According to PET-OMat-S (machine-learned potential), AlGaAs2 (space group Cm) (Cm order with 56% unlike pairs) has an energy relative to the Cm ordering with 44% unlike pairs of 0.309 meV per atom.
According to PBEsol, PbZrO2Se (space group P4/mmm) (at 10 GPa) (remark: doubtful: the cell may not be fully relaxed) has an effective mass of electrons of 0.12 m₀.
At the PBE level, LuScTa2O8 (space group P2, #3) (-1.6% isotropic strain within the (001) plane) shows a V/N of 12.1 Å³/atom.
At the PBEsol level, ordered W0.5Mo0.5Ge0.5Si1.5 (space group Cm, #8) shows a min. Mo–1NN distance of 2.607 angstrom and a distance from molybdenum to the furthest atom in its first coordination sphere of 2.666 angstrom.
At the HSE03 level, ordered Al0.5In1.5O3 (space group R3, #146) (ε_biax = +1.6% in the (0001) plane, all other strains zero) shows a calculated electronic band gap of 2.64 eV.
At the PET-MAD-S 1.6 (machine-learned potential) level, Zr2Mo2C3Si (space group P63mc, #186) (+1.5% uniaxial deformation along [1-100]) shows a ΔE vs. the undeformed cell of 2.260 meV per atom and a stress along the uniaxial loading direction (positive for tension) of 3.715 GPa.
At the rigid-ion Morse (force field) level, MgZnO2 (space group C2/m) (-2.4% uniaxial strain along [100]) shows a V/N of 9.2 Å³/atom.
According to TPSS, Pb2TiNbO6 (space group P4/mmm) (-2.25% biaxial strain in the (001) plane) has an average DOS within approximately ±0.2 eV of the Fermi level of 0.243 states/eV per atom.
At the MACE-MPA-0 (machine-learned potential) level, RuIrO4 (space group Cmmm) shows a bulk modulus B0 of 254 GPa.
At the PBE level, WN2 (space group Fd-3m, #227) (+4.5% [001] uniaxial strain, lateral dimensions fixed) shows a calculated electronic band gap of 0.57 eV.
At the SevenNet-0 (machine-learned potential) level, Co4NiAl5 (space group P4/m, #83) shows a V/N of 11.7 Å³/atom.
At the PET-OMAD-S (machine-learned potential) level, V5Ge3 (space group I4/mcm, #140) shows a V/N of 13.4 Å³/atom. In the lab, V5Ge3 (P63/mcm) shows a volume of 14.23 Å³/atom (diffraction).
According to PBE, SnO2 (space group P42/mnm, #136) (fixed WO2 cell) (remark: without LO-TO splitting) has a highest Γ-point phonon frequency of 819 cm-1. When unstrained SnO2 (P42/mnm) is measured, the highest zone-centre phonon is 781 cm⁻¹ (Raman).
According to PBEsol, ordered In0.4Al0.6As0.8Sb0.2 (space group Cm, #8) (fixed Ga2Al3As4Sb cell) has a calculated smallest direct gap of 0.717 eV.
At the PBE+U level, ordered Rb1.5K0.5MnF6 (space group P-4m2, #115) shows a highest spin magnetic moment among all atomic sites of 2.970 μB.
At the HSEsol level, Sc2ZnSiO6 (space group P21/c) (+1.5% shear strain between [100] and [010]) shows a calculated electronic band gap of 6.23 eV.
According to r²SCAN, SiO2 (space group Pccn) (+2% biaxial strain in the (100) plane) has a distance from silicon to the furthest atom in its first coordination sphere of 1.623 angstrom and an out-of-plane strain ε⊥ for the (100) orientation of -1.808 %.
At the LDA level, MoNbAl6 (space group C2/m, #12) shows a V/N of 14.9 Å³/atom.
At the PBE level, ordered Ge0.3Si0.7 (space group Cm, #8) (+2.4% uniaxial deformation along [100]) shows a V/N of 21.8 Å³/atom.
According to rSCAN, PbSi2Ge3 (space group I-4m2, #119) (I-4m2 ordering) has an average DOS within approximately ±0.4 eV of the Fermi level of 0.087 states/eV per atom.
At the r²SCAN level, CuGa5Se8 (space group F-43m) shows a V/N of 21.7 Å³/atom.
According to PBEsol, HfZr2O6 (space group C2, #5) (+1.2% uniaxial deformation along [100]) has a lattice parameter a of 10.79 angstrom, a b of 6.170 angstrom, a length of lattice vector c of 6.737 angstrom, a density of 3.382 g/cc, an avg. NN distance rNN of 1.946 angstrom and a min. O–1NN distance of 1.939 angstrom.
At the r²SCAN level, NaCuNiO2 (space group Pnma, #62) shows a highest spin magnetic moment among all atomic sites of 1.090 μB.
According to EAM (force field), L11 PtCu (space group R-3m, #166) (-1% isotropic strain within the (0001) plane) has a V/N of 12.7 Å³/atom.
According to PBEsol, Bi2Te3 (space group R-3m, #166) (-2.25% isotropic strain within the (0001) plane) has an effective mass of electrons of 0.08 m₀. Experiment gives unstrained Bi2Te3 (tetradymite, R-3m) an electron mass of 0.58 m_e (density-of-states).
According to PBEsol, FeAs2 (space group Pnnm) (on the lattice of RuAs2) has a bulk modulus B0 of 86 GPa.
At the GW (G₀W₀@PBE) level, HfSiC2 (space group R3m) shows a calculated electronic band gap of 1.70 eV.
At the HSE06@PBE level, Li3PS4 (space group I-42m) (+2% uniaxial strain along [110], other dimensions held) shows a calculated electronic band gap of 3.99 eV.
According to PBE, PrFeB4 (space group Pbam, #55) has a lattice parameter a of 6.034 angstrom, a b of 11.69 angstrom and a length of lattice vector c of 3.528 angstrom.
According to r²SCAN, ScTaO4 (space group Cmc21, #36) (P = 10 GPa) has a V/N of 11.8 Å³/atom.
At the PBE+D3(BJ) level, Na3Cl2Br (space group P-6m2) (+3% biaxial strain in the (0001) plane, other dimensions held) shows a calculated smallest direct gap of 3.942 eV.
At the PBEsol level, Y2CdSe4 (space group P3m1, #156) (P = 1.5 GPa) (remark: without LO-TO splitting) shows a highest Γ-point phonon frequency of 323 cm-1.